Simulation summary

Formula & Space group & measured & Functional & Remark & Formation energy per atom [eV/atom] \\
\hline
zinc-blende HgSe & F-43m & formation enthalpy -58 kJ/mol (α, 298 K, average of high-temperature measurements, third law vapour pressure) & MACE-MPA-0+D3(BJ) (machine-learned potential) & - & -0.2 \\
Sc$_2$PC$_2$ & I4/mmm & - & DFT (r2SCAN) & - & -0.6 \\
TaHfWC3 & I4mm & - & DFT (r2SCAN) & - & -0.6 \\
HfNbSi & P3m1 & - & DFT (PBEsol) & - & -0.2 \\
calcium digermanide & I4/mmm & - & DFT (PBEsol) & - & -0.2 \\
TaIrRh$_2$ & P4/mmm & - & DFT (PBE) & - & -0.6 \\
TiTaRu$_2$ & P4/mmm & - & DFT (r2SCAN) & - & -0.6 \\
GeSi3 & R3m & - & PET-MAD-S 1.6 (machine-learned potential) & - & 0.0 \\
alpha-ThSi2-type lanthanum disilicide & - & formation enthalpy -183 kJ/mol (298 K) & DFT (PBE) & - & -0.7 \\
CuS2 & Pa-3 & - & DFT (PBEsol) & - & -0.2 \\
Rb$_3$NaBr$_4$ & Pm-3m & - & PET-OMAD-S (machine-learned potential) & - & -1.8 \\
infinite-layer CaCuO$_2$ & - & - & SevenNet-l3i5 (machine-learned potential) & - & -1.8 \\
LiIrIn$_2$ & Fm-3m & - & LAK & doubtful: it includes the strain energy of another functional's geometry & -0.4 \\
Mg$_3$PbSe$_4$ & P-43m & - & rev-vdW-DF2 & - & -0.9 \\
Sr$_2$PbO$_3$ & Immm & - & MACE-MPA-0 (machine-learned potential) & - & -2.1 \\
K2PdBr4 & P4/mmm & formation enthalpy -938.1 kJ/mol (298.15 K, National Bureau of Standards selected thermochemical value) & DFT (PBE) & doubtful: it includes the strain energy of another functional's geometry & -1.3 \\
In$_2$NP & P3m1 & - & revTPSS & doubtful: it includes the strain energy of another functional's geometry & 0.1 \\
HfNbC & R3m & - & DFT (r2SCAN) & - & -0.6 \\
W$_2$CSi & P-6m2 & - & DFT (PBEsol) & - & -0.1 \\
TaPt$_2$Al & P4/mmm & - & DFT (PBEsol) & - & -0.8 \\
Zr3TiC4 & Pm-3m & - & DFT (PBE) & - & -0.9 \\
TiWN & P4/nmm & - & DFT (r2SCAN) & - & -0.3 \\
RbTlO$_2$ & R-3m & - & DFT (r2SCAN) & doubtful: it includes the strain energy of another functional's geometry & -1.1 \\
HfZr$_3$N$_4$ & I4/mmm & - & MACE-MPA-0 (machine-learned potential) & - & -1.8 \\